Calculated properties

rhombohedral PbCdSe₂ in R3m; GLLB-SC; calculated band gap Eg: 2.07 eV
trigonal WMoN₂ in P3̄m1; PET-OMat-S (machine-learned potential); lowest ω_opt(Γ) (< 0 if imaginary): 131.2 cm⁻¹
V2MnCoP2 in R3m; MACE-MPA-0 (machine-learned potential); bulk modulus K: 215 GPa
zinc-blende ZnTe, at 2 GPa; GW (G₀W₀@PBE); calculated minimum direct band gap: 1.984 eV; vs lab value: ZnTe (F-43m) at ambient pressure: band gap = 2.26 eV (298 K)
tetragonal MnFeNi₂ in I4̄m2, +1.5% axial strain along [100] at fixed cross-section; PET-OMat-S (machine-learned potential) (remark: not the ground state); strain energy: 1.214 meV per atom; uniaxial stress (tension positive): 2.079 GPa
monoclinic Sc₃AlO₆ in Cm, ε_[010] = +1.6%, uniaxial; PBE; mean atomic volume: 11.7 Å3/atom
trigonal WHf₃Se₂Te₆ in P3m1; rev-vdW-DF2; mean atomic volume: 27.6 Å3/atom
A-type Y₂O₃; SevenNet-0 (machine-learned potential); ΔE (vs. Ia3̄ phase): 74.65 meV per atom
orthorhombic RhCo₁₁ in Pmm2, at 20 GPa; SCAN; net spin moment: 1.60 μB per atom
monoclinic MgCd₂ZnTe₄ in Cm, ε_[001] = -0.5%, uniaxial; PBE; length of lattice vector a: 15.21 Å; lattice constant b: 4.592 Å; c-axis length: 7.911 Å; crystal density: 5.036 g/cm3; nearest-neighbor distance averaged over all atoms: 2.761 Å; shortest Zn nearest-neighbour distance: 2.682 Å
MoReTe4 in R3m; rev-vdW-DF2 (remark: doubtful); formation energy from the elements: -0.01 eV per atom
trigonal Cu₂InGaO₄ in P3̄m1, under biaxial strain of -2% in the (101̄0) plane; PET-MAD-S 1.6 (machine-learned potential); strain energy: 10.05 meV per atom; half-trace of the in-plane stress tensor (compression negative): -6.639 GPa
trigonal RuCoNi in P3m1, under biaxial strain of +2% in the (0001) plane; WC; net spin moment: 0.57 μB per atom
cubic MgHgF₃ in Pm3̄m; r²SCAN; mean atomic volume: 12.7 Å3/atom
In₃GaSe₃S, two-dimensional crystal, both in-plane lattice constants changed by -1.5%; PBE; electron band mass: 0.20 m_e
In2Al5As5Sb2 in R3m, +2% biaxial strain in the (0001) plane; PBE; strain component in the direction normal to (0001): -0.981 %
tetragonal Hf₂CTe₂ in I4/mmm; r2SCAN+D3(BJ); crystal density: 8.046 g/cm3; nearest-neighbor distance averaged over all atoms: 2.511 Å; length of lattice vector a: 4.420 Å; avg. NN distance at the Te site (4 neighbors): 2.963 Å
V2CoAu in P4/mmm; PBEsol; electronic DOS in a window of about ±0.2 eV centered on the Fermi energy: 1.413 states/eV per atom; mean magnitude of the group velocity on the Fermi surface: 2.382 10⁵ m/s
tetragonal PbBr₂ in P4₂/mnm, under biaxial strain of +1% in the (001) plane; PBEsol (remark: without LO-TO splitting); highest-frequency Γ mode without LO–TO splitting: 147 cm⁻¹
trigonal Ge₂SbGaTe₅ in P3m1; vdW-DF-C09; electronic DOS in a window of about ±0.2 eV centered on the Fermi energy: 0.283 states/eV per atom
cubic NiFe₂ in Fm3̄m; PBEsol; formation energy from the elements: 0.56 eV per atom
rhombohedral In₂GaAlO₆ in R3, ε_[11̄00] = +1.2%, uniaxial; PBE; mean atomic volume: 11.1 Å3/atom
Ni3Cu4 in C2/m, +1.5% uniaxial strain along [010]; PBEsol; net spin moment: 0.02 μB per atom
SnSi7 in P3m1, -1% biaxial strain in the (0001) plane; PBEsol; mean atomic volume: 21.2 Å3/atom
tetragonal CoNiSi₂ in P4/mmm; PBEsol; length of lattice vector a: 2.773 Å; c-axis length: 5.545 Å; crystal density: 6.770 g/cm3; nearest-neighbor distance averaged over all atoms: 2.393 Å; shortest Co nearest-neighbour distance: 2.385 Å; longest Co bond length in the first coordination shell: 2.385 Å
rhombohedral Ga₂AlInO₆ in R3, at 6 GPa; GLLB-SC; calculated band gap Eg: 5.17 eV
trigonal MgCdZnO₃ in P3m1, ε_[11̄00] = -0.75%, uniaxial; PBE; lowest ω_opt(Γ) (< 0 if imaginary): 94.49 cm⁻¹
YSc2B3N6 in C2; PBEsol; avg. NN distance at the B site (6 neighbors): 2.320 Å
orthorhombic Mn₃Co₂NiPb₆ in Cmmm; PBEsol (remark: doubtful: the average over energy may be far from the value at the Fermi level itself, and can even change the other way); electronic DOS in a window of about ±0.4 eV centered on the Fermi energy: 0.736 states/eV per atom
orthorhombic CaCrFeO₄ in Pmmn; PBE+U; maximum atom-resolved spin moment: 4.250 μ_B
orthorhombic GaB₃N₄ in Imm2, at 3 GPa; r2SCAN+D3(BJ); electron band mass: 0.49 m_e
I-AuBr; PBE+D3(BJ); mean atomic volume: 28.1 Å3/atom; vs lab value: volume = 27.85 Å³/atom (diffraction)